- Heusler FeCo$_{2}$Si: PBEsol spin moment of Co 1.31 μB, spin moment of Fe 2.68 μB [observed: ordered moment 1.2 μB (L2_1 full Heusler, for Co, 300 K, XMCD at L2), ordered moment 2.6 μB (L2_1 full Heusler, for Fe, 300 K, XMCD at L2)]
- PdK$_{2}$Se$_{10}$ (Pbam, orthorhombic): r2SCAN+D4 formation energy -0.45 eV/atom
- GaVNi$_{2}$ (Fm$\bar{3}$m, cubic): PBEsol lattice constant a 5.723 Å [observed: a = 5.806 Å (diffraction)]
- Ru2TiGe (Fm-3m): revTPSS formation energy -0.78 eV/atom
- B2 GaNi (Pm$\bar{3}$m, cubic): vdW-DF3-opt2 lattice constant a 2.899 Å [observed: a = 2.892 Å (diffraction)]
- NdB$_{6}$ (Pm$\bar{3}$m, cubic): HSE06+D3 (remark: 4f levels left out) calculated band gap 0.00 eV
- AlI$_{3}$ (P2$_{1}$/c, monoclinic): PBE lattice constant a 10.349 Å, lattice constant b 6.942 Å, lattice constant c 12.869 Å, cell angle β 108.59 degrees
- Bi4Ge3O12 (I-43d), on the r2SCAN structure: CAM-B3LYP calculated least direct gap 7.96 eV [observed: band gap 4.1 eV (eulytite, 298 K, approximate value)]
- alpha-SnO (P4/nmm): r2SCAN+rVV10 cohesive energy 4.58 eV per atom [observed: cohesive energy 833 kJ/mol (heats of formation)]
- FeB-type TiB: LDA lattice constant a 6.007 Å, lattice constant b 3.008 Å, lattice constant c 4.492 Å [observed: a = 6.14, c = 4.57 Å (polycrystal, Debye-Scherrer X-ray powder diffraction, on the paper's own axes)]
- calcite-type GaBO$_{3}$: PBE0 volume 8.6 Å³/atom [observed: volume 8.53 Å³/atom (100 K, diffraction)]
- rhombohedral Bi$_{2}$Se$_{3}$: LAK volume 31.9 Å³/atom [observed: volume 28.38 Å³/atom (diffraction)]